We ran SevenNet-0 (machine-learned potential) on KLaHf2O6 (I-42m) and found that its volume is 14 Å³ per atom.
We ran DFT-PBE on Na2PtO2 (Immm) and found that its volume is 14 Å³ per atom. Experimentally, Na2PtO2 (Immm) has a volume of 13.71 Å³/atom (diffraction).
We ran MACE-MPA-0 (machine-learned potential) on NaLiO4 (P2/m) and found that its volume is 12 Å³ per atom.
We ran DFT-PBEsol on Pt3Se4Te2 (C2/m) (remark: doubtful: it relaxed to a cell whose proportions differ from the given one's by over 8%) and found that its volume is 22 Å³ per atom.
We ran DFT-PBEsol on BaMoS4 (I41/a) and found that its volume is 27 Å³ per atom.
When 2H-niobium(IV) sulfide (P63/mmc) is calculated with PBE+D3(BJ), the volume is 19 Å³ per atom.
We ran vdW-DF on Ni2InSb (Pmn21) (remark: doubtful: it relaxed to a cell whose proportions differ from the given one's by over 8%) and found that its volume is 19 Å³ per atom.
When CsInI2 (P-3m1) is calculated with DFT-PBE, the volume is 52 Å³ per atom.
When Al4B4As5PSb2 (P1) is calculated with DFT-PBEsol, the volume is 19 Å³ per atom.
When Cu2Sb-type manganese aluminum germanide is calculated with DFT-PBE, the volume is 15 Å³ per atom. In the lab, it shows a volume of 15.15 Å³/atom (diffraction).
We ran PET-OMat-S+D3(BJ) (machine-learned potential) on germanium monophosphide (C2/m) and found that its volume is 19 Å³ per atom. As measured, GeP (C2/m) has a volume of 20.75 Å³/atom (90 K, diffraction).
We ran DFT-PBEsol on NaLiAsPN4 (I-4) and found that its volume is 11 Å³ per atom.
When AlGa3N4 (Pm-3m) is calculated with MS2, the volume is 9 Å³ per atom.
We ran SevenNet-0 (machine-learned potential) on LaFeGe3 (I4mm) and found that its volume is 19 Å³ per atom. Experimentally, it has a volume of 19.01 Å³/atom (295 K, diffraction).
When β-gallia (C2/m) is calculated with DFT-PBEsol, the volume is 11 Å³ per atom. Measurements on it find a volume of 10.44 Å³/atom (273 K, diffraction).
We ran PET-OMAD-S+D3(BJ) (machine-learned potential) on CdHg2S3 (P3m1) and found that its volume is 24 Å³ per atom.